DD-r²SCANH gives rhombohedral TlHF2 in R-3m (+1% strain along the [0001] axis, no transverse cell relaxation) a calculated Eg^dir of 7.772 eV. SCAN+rVV10 gives orthorhombic lanthanum indium oxide a calculated Eg^dir of 3.400 eV. DD-RSH-CAM gives monoclinic Y2TeSeF2 in C2/m (+1% (010) biaxial strain, out-of-plane dimension fixed) a calculated Eg^dir of 2.033 eV. HSE06 predicts that rhombohedral ordered Sc0.5In0.5N in R-3m (at 15 gigapascals) has a calculated Eg^dir of 4.279 eV. HSE12s gives zinc-blende BeS in F-43m (+2% uniaxial strain along [110]) a calculated Eg^dir of 6.714 eV. HSE06 gives orthorhombic Si2Se in Cmcm (at 2 gigapascals) (remark: doubtful) a calculated Eg^dir of 0.373 eV. HISS+SOC gives trigonal Pb5CdS5Se in P3m1 a calculated Eg^dir of 0.669 eV. PBEsol gives MgLa2HfO6 in R-3 a calculated Eg^dir of 4.434 eV. r2SCAN gives trigonal InGa3Te2S2 in P3m1 (strained +2.25% in shear between [1-100] and [11-20]) a calculated Eg^dir of 0.179 eV. LDA gives orthorhombic HfTi2SiO8 in Cmm2 (at 1.5 gigapascals) a calculated Eg^dir of 1.640 eV. HSE06 predicts that orthorhombic magnesium metastannate (MgSnO3) in Cmcm has a calculated Eg^dir of 3.791 eV. DD-RSH-CAM gives orthorhombic BaYAgSe3 in Cmcm a calculated Eg^dir of 2.836 eV. HLE16 gives hexagonal NaBrF2 in P63/mmc a calculated Eg^dir of 2.397 eV. DD-RSH-CAM gives cubic zinc monosulfide (+1.6% (110) biaxial strain, out-of-plane dimension fixed) a calculated Eg^dir of 3.823 eV. Experiment gives ZnS (sphalerite, F-43m) a band gap of 3.8 eV (p-type). r2SCAN gives orthorhombic PNO in I212121 ((010)-plane biaxial strain: -1%) a calculated Eg^dir of 6.304 eV. B1WC predicts that tetragonal AuCu2PS4 in I-42m has a calculated Eg^dir of 1.958 eV. DD-r²SCANH+SOC gives trigonal Hf2Sn3S10 in P-3m1 (strained +3.6% in shear between [11-20] and [0001]) a calculated Eg^dir of 2.771 eV. DD-r²SCANH gives orthorhombic Rb2CdI3Cl in Immm (at the lattice parameters of Rb2MgI3Cl) a calculated Eg^dir of 4.196 eV. v2-sregTM gives tetragonal calcium magnesium silicide (CaMgSi) in P4/nmm (remark: doubtful: the gap is so narrow that the bands may be crossed or inverted) a calculated Eg^dir of 0.169 eV. When CaMgSi (Pnma) is measured, the band gap is 0.26 eV (photoemission). M06-SX gives RbK3Zn2As2H2 in Pm (-1.2% uniaxial strain along [001]) a calculated Eg^dir of 2.502 eV. HSE06 gives cubic cobalt monoaluminide (CoAl) in P213 a calculated Eg^dir of 0.591 eV. HSE06 predicts that cubic calcium difluoride (CaF2) in Fm-3m ((110)-plane biaxial strain: +1%) has a calculated Eg^dir of 9.543 eV. As measured, unstrained CaF2 (Fm-3m) has a smallest direct gap of 12.1 eV (far-UV reflectance). DD-RSH-CAM+SOC predicts that monoclinic Ag2VPO6 in C2/m has a calculated Eg^dir of 4.737 eV. TM gives tetragonal zirconium(IV) oxide (uniaxial strain ε = +3% along [100]) a calculated Eg^dir of 4.083 eV. Experimentally, ZrO2 (tetragonal, P42/nmc) has a smallest direct gap of 5.87 eV (film, nanostructure, 5 nm layers in Al2O3 nanolaminate, Al2O3 absorption subtracted, optical transmission and reflection). HSE06 gives Si2CN4 in Aea2 (-1.2% uniaxial strain along [100]) a calculated Eg^dir of 5.844 eV, a strain energy Es of 0.899 meV atom⁻¹ and a uniaxial stress (tension positive) of -1.804 GPa. HSE06 gives rhombohedral ScZnAlO4 in R3m (uniaxial strain ε = -3.6% along [0001]) a calculated Eg^dir of 5.232 eV. GW (G0W0@r²SCAN) gives monoclinic Sr2Ca4TeSe5 in C2 (strained +2.25% in shear between [100] and [010]) a calculated Eg^dir of 4.184 eV. DD-r²SCANH predicts that CaC2-III in C2/m has a calculated Eg^dir of 4.986 eV. LDA gives CsKCa2P2 in P4mm a calculated Eg^dir of 1.489 eV. HSE06 predicts that tetragonal ordered Mg0.4Zn0.6O in I-4m2 ((001)-plane biaxial strain: -3%) has a calculated Eg^dir of 3.092 eV. In experiments on Mg0.4Zn0.6O (alloy, wurtzite, P63mc), the optical gap is 4.35 eV (film, 298 K, approximate, excitonic absorption edge, barrier layers, optical transmittance). B1WC gives triclinic TlPS2Se2 in P1 a calculated Eg^dir of 2.182 eV. PBEsol predicts that trigonal BeZn2Te3 in P3m1 has a calculated Eg^dir of 1.743 eV.